Task: estimate the r²SCAN result for CoFe23SbS47 (space group Pm).
Answer: density 5.03 g/cm3, formation energy with respect to competing phases 24 meV atom⁻¹ and cohesive energy per atom 3.99 eV per atom

Q: What does optB86b-vdW give for GeSb4Se7 (space group P-3m1)?
A: The formation enthalpy is -0.26 eV per atom.

Task: estimate the r²SCAN result for TiVMoN3 (space group P2_1/m).
Answer: bulk modulus B 335 GPa

Task: estimate the a learned potential, on a structure that the potential relaxed and DFT didn't result for LaZr2RuTe (space group P4/nmm).
Answer: mean atomic volume of the structure optimised with a machine-learned potential and not with DFT 23.37 Å^3/atom, E_f (MLIP energy and geometry, not DFT-relaxed) -0.833 eV per atom and machine-learned force field energy above the hull of competing phases (MLFF-optimised geometry, not optimised by DFT) 160 meV atom⁻¹

Task: estimate the r²SCAN result for Ta5Sb4 (space group I4/m).
Answer: magnetic moment 0.00 Bohr magnetons per atom

Task: estimate the r²SCAN result for the (11-26) surface of Zr2W3Os (space group R-3m).
Answer: surface energy per unit area 3.16 J m⁻²

Task: estimate the r²SCAN+rVV10 result for monoclinic TaS3 (space group P2_1/m).
Answer: average volume per atom 18.7 Å^3/atom
In the lab, it shows a volume of 18.55 Å³/atom (293 K, diffraction).

Task: estimate the r²SCAN+rVV10 result for ordered RhCd0.125Zn0.875Sb (space group R-3m).
Answer: magnetic moment 0.00 Bohr magnetons per atom

Task: estimate the r²SCAN+rVV10 result for WSb2O8 (space group Cmcm).
Answer: bulk modulus B 163 GPa

Task: estimate the DFT-LDA result for TiNb3Re2B4(1 2 2) surface (space group Amm2).
Answer: surface energy per unit area 3.51 J m⁻²

Task: estimate the r²SCAN result for HfNb2C3(0 1 0) surface (space group Immm).
Answer: surface energy per unit area 1.69 J m⁻²

Q: What does r²SCAN give for Hf3Rh2Pb2 (space group I4/mmm)?
A: The formation enthalpy is -0.45 eV per atom.

Q: What does r²SCAN give for Cu16Ta3Nb12WO48 (space group P2)?
A: The average volume per atom is 13.7 Å^3/atom.

Task: estimate the r²SCAN result for Ta3Nb5GaGe7As8 (space group Pm).
Answer: density 8.92 g/cm3, formation energy with respect to competing phases 23 meV atom⁻¹, cohesive energy per atom 5.02 eV per atom and density of states at the Fermi energy 0.30 per eV per atom

Task: estimate the r²SCAN result for Pb2CoTaO6(2 1 0) surface (space group Fm-3m) (treated as non-magnetic).
Answer: surface energy per unit area 1.27 J m⁻²

Q: What does r²SCAN give for Zr16Si4C5N15(10-11) surface (space group P3m1)?
A: The surface energy per unit area is 2.33 J m⁻².